Simulation summary

Ag₃Cl₂Br (Immm, orthorhombic) was studied in revPBE (remark: doubtful), where its reciprocal of the direction-averaged inverse hole effective mass equals 0.796 m0.
AlInO₃ (R32, rhombohedral) (uniaxially strained by +2.25% along [0001]) was studied in optB88-vdW (remark: doubtful), where its reciprocal of the direction-averaged inverse hole effective mass equals 1.853 m0.
Within PBE+D3(BJ), B4N3As (P-6m2) is found to have a reciprocal of the direction-averaged inverse hole effective mass of 0.084 m0.
realgar (AsS) (P2₁/c, monoclinic) ([010]–[001] shear strain: +3.6%) was studied in r2SCAN+D3(BJ), where its reciprocal of the direction-averaged inverse hole effective mass equals 1.190 m0, its energy relative to the unstrained structure equals 1.311 meV per atom and its shearing stress equals 0.465 GPa.
Within r²SCAN, Ti₂ZrHfBa₄O₁₂ (Amm2, orthorhombic) ((100) in-plane biaxial strain of +2%, no out-of-plane cell relaxation) (remark: doubtful) is found to have a reciprocal of the direction-averaged inverse hole effective mass of 1.421 m0.
Within PBEsol, defect chalcopyrite Ga₂HgSe₄ (I4̄, tetragonal) ((001)-plane biaxial strain: +2%) is found to have a reciprocal of the direction-averaged inverse hole effective mass of 0.221 m0, an energy relative to the unstrained structure of 2.245 meV per atom and a mean biaxial stress (tension positive) of 0.762 GPa.
HfSiC₂ (P3m1, trigonal) ((112̄0) in-plane biaxial strain of -1.5%, no out-of-plane cell relaxation) was studied in PBE+SOC (remark: doubtful), where its reciprocal of the direction-averaged inverse hole effective mass equals 0.806 m0.
Cd₄MgSe₂Te₃ (I4̄m2, tetragonal) (uniaxially strained by -0.75% along [110]) was studied in LDA, where its reciprocal of the direction-averaged inverse hole effective mass equals 0.193 m0, its energy relative to the unstrained structure equals 0.149 meV per atom and its σ (uniaxial, tension positive) equals -0.205 GPa.
PbCsBr₃ (Amm2, orthorhombic) (uniaxially strained by -1.2% along [010]) was studied in PBEsol, where its reciprocal of the direction-averaged inverse hole effective mass equals 0.210 m0, its energy relative to the unstrained structure equals 0.614 meV per atom and its σ (uniaxial, tension positive) equals -0.375 GPa. In the lab, unstrained PbCsBr3 (Pnma) shows a hole mass of 0.24 m_e (single crystal, angle-resolved photoelectron spectroscopy).
Within PBE, BaTiO3 (I4/m) (-2% biaxial strain in the (001) plane) is found to have a reciprocal of the direction-averaged inverse hole effective mass of 2.242 m0, an energy relative to the unstrained structure of 4.402 meV per atom and a mean biaxial stress (tension positive) of -2.107 GPa.
Sn₂CdO₅ (Cmcm, orthorhombic) was studied in PBEsol (remark: doubtful: the gap is so narrow that the bands may be inverted), where its reciprocal of the direction-averaged inverse hole effective mass equals 1.245 m0.
PbSr₂O₄ (Pbam, orthorhombic) was studied in RPBE (remark: doubtful), where its reciprocal of the direction-averaged inverse hole effective mass equals 3.144 m0.
Within r²SCAN, Se₂SiO₆ (P2₁/c, monoclinic) is found to have a reciprocal of the direction-averaged inverse hole effective mass of 2.551 m0.
ordered Sn₀.₅Si₀.₅O₂ (F4̄3m, cubic) was studied in LDA (remark: doubtful), where its reciprocal of the direction-averaged inverse hole effective mass equals 2.439 m0.
Within PBE+D3, AuSbSSe (R3m, rhombohedral) is found to have a reciprocal of the direction-averaged inverse hole effective mass of 0.527 m0, a Hill shear modulus of 5.68 GPa, a Young's modulus E in the Hill approximation of 16.37 GPa, an elastic stiffness constant C11 of 46.73 GPa and an elastic stiffness constant C12 of 26.41 GPa.
ordered W₀.₅Mo₀.₅Te₂ (P3̄m1, trigonal) was studied in rev-vdW-DF2 (remark: doubtful), where its reciprocal of the direction-averaged inverse hole effective mass equals 0.564 m0.
Within optB88-vdW, wurtzite SnC (P6₃mc, hexagonal) ((0001)-plane biaxial strain: +1.5%) is found to have a reciprocal of the direction-averaged inverse hole effective mass of 0.127 m0, an energy relative to the unstrained structure of 6.654 meV per atom and a mean biaxial stress (tension positive) of 3.971 GPa.
Within LDA, SnHfSrBaO₆ (F4̄3m, cubic) (remark: doubtful) is found to have a reciprocal of the direction-averaged inverse hole effective mass of 1.149 m0.
Within PBE, TaSbO₅ (Cmcm, orthorhombic) (remark: doubtful) is found to have a reciprocal of the direction-averaged inverse hole effective mass of 1.586 m0.
AlGa₂In₃P₆ (P3m1, trigonal) was studied in PBEsol, where its reciprocal of the direction-averaged inverse hole effective mass equals 0.243 m0.
Mg2SnSiN4 (I-4) was studied in LDA, where its reciprocal of the direction-averaged inverse hole effective mass equals 1.066 m0, its Hill shear modulus equals 79.80 GPa, its Young's modulus E in the Hill approximation equals 205.5 GPa, its elastic stiffness constant C11 equals 236.9 GPa and its elastic stiffness constant C12 equals 111.9 GPa.
CdZnSeTe (Pmm2, orthorhombic) (uniaxially strained by +2% along [010]) was studied in PBE+D3(BJ), where its reciprocal of the direction-averaged inverse hole effective mass equals 0.174 m0.
Within PBE, NbTaY₂O₈ (C2, monoclinic) (uniaxially strained by +1.5% along [001]) is found to have a reciprocal of the direction-averaged inverse hole effective mass of 1.760 m0.
W4S5Se3 (Pm) was studied in r2SCAN+D3(BJ), where its reciprocal of the direction-averaged inverse hole effective mass equals 0.722 m0.
Within vdW-DF-cx, baddeleyite-type HfO₂ ((001)-plane biaxial strain: +4.5%) (remark: doubtful) is found to have a reciprocal of the direction-averaged inverse hole effective mass of 2.646 m0.
Within LDA, SnTiSr₂O₆ (P4/mmm, tetragonal) (remark: doubtful) is found to have a reciprocal of the direction-averaged inverse hole effective mass of 1.099 m0.
Within PBE, Al₃GaPAs₃ (R3m, rhombohedral) is found to have a reciprocal of the direction-averaged inverse hole effective mass of 0.200 m0.
ordered AlSe₀.₆₂₅S₀.₃₇₅ (Pm, monoclinic) was studied in PBE+D3(BJ), where its reciprocal of the direction-averaged inverse hole effective mass equals 0.487 m0.
Within LAK, beta-Si₃N₄ (P6₃/m, hexagonal) is found to have a reciprocal of the direction-averaged inverse hole effective mass of 1.056 m0.
Within LDA, ordered In₀.₅Ga₀.₅N (P3m1, trigonal) is found to have a reciprocal of the direction-averaged inverse hole effective mass of 0.204 m0.
Ca2AsH (P-6m2) (at 6 GPa) was studied in SCAN, where its reciprocal of the direction-averaged inverse hole effective mass equals 1.096 m0.
Within PBE, Al₂YLaO₆ (P3̄m1, trigonal) is found to have a reciprocal of the direction-averaged inverse hole effective mass of 1.744 m0.